Computed values

Experimentally, GaAs (F-43m) has a volume of 22.59 Å³/atom (diffraction). With r2SCAN+rVV10, we obtain for SC16 gallium monoarsenide in Pa-3 a volume per atom of 21 Å³/atom.